Computed values

crystal & symmetry & system & method & result & observed \\
\hline
AuTlBr4 & C2/m & sheet, 3 layers & SG4 & ionization energy 6.5 eV & - \\
tetragonal MgGeN$_{2}$ & I$\bar{4}$2d, tetragonal & - & r2SCAN & calculated lowest direct band-gap energy E$_{dir}$ 3.187 eV & MgGeN2 (Pna21): band gap = 4.28 eV (film, optical transmittance) \\
monoclinic Ga$_{4}$CdSb$_{4}$Se & Cm, monoclinic & $\mathrm{Te_{Sb}}$ defect (site 2 of 4), 1/12 substitution & PET-OMat-S (machine-learned potential) & ΔE$_{sub}$ -0.1 eV & - \\
trigonal Al$_{4}$GaInAs$_{6}$ & P3m1, trigonal & $\mathrm{Sb_{As}}$ defect (site 1 of 6), 1/24 substitution & PBEsol & calculated widest band gap in the vicinity of the Fermi level 0.503 eV; calculated energy gap between occupied and unoccupied states 0.503 eV & - \\
trigonal Hf$_{2}$TiS$_{6}$ & P$\bar{3}$1m, trigonal & - & r2SCAN+rVV10 & unit cell dimension a 6.162 Å; unit-cell parameter c 5.823 Å; mass density 5.179 g/cm3; average distance from each atom to its closest neighbor 2.466 Å; mean interlayer distance 5.823 Å & - \\
trigonal Zr$_{5}$Te$_{6}$ & P$\bar{3}$m1, trigonal & $\mathrm{P_{Te}}$ defect (site 3 of 3), 1/18 substitution & HSE06 & ΔE$_{sub}$ -0.1 eV & - \\
orthorhombic FeSr$_{2}$BaO$_{5}$ & Immm, orthorhombic & (010) slab, d$_{slab}$ = 5.8 Å & PBEsol & E$_{surf}$ 1.2 J/m² & - \\
TaCo2Al5 & I4/mmm & (100) surface, 9.7 Å film & r2SCAN+rVV10 & E$_{surf}$ 2.4 J/m² & - \\